Simulation summary

| Crystal | Symmetry | Theory | Remark | Volume [Å³/atom] | expt. |
|---|---|---|---|---|---|
| Fe₃CoPd₂ | C2/m | r2SCAN meta-GGA | - | 13 | - |
| CaAl₂ | R3̄m | PBEsol+D3 | doubtful: it relaxed to a cell whose proportions differ from the given one's by over 8% | 22 | CaAl2 (Fd-3m): volume = 21.49 Å³/atom (diffraction) |